First-principles data

cubic perovskite ZrBaO3, at 5 GPa by GGA-PBEsol -> isotropic Poisson ratio (VRH) 0.257, longitudinal wave velocity of the polycrystalline aggregate 7.115 km s⁻¹, polycrystalline transverse sound velocity 4.069 km s⁻¹, Debye temperature from elastic constants 556.0 K; vs expt.: ZrBaO3 (Pm-3m) at ambient pressure: Poisson's ratio = 0.31, Debye temperature = 544 K (from elastic constants, ultrasonic pulse echo)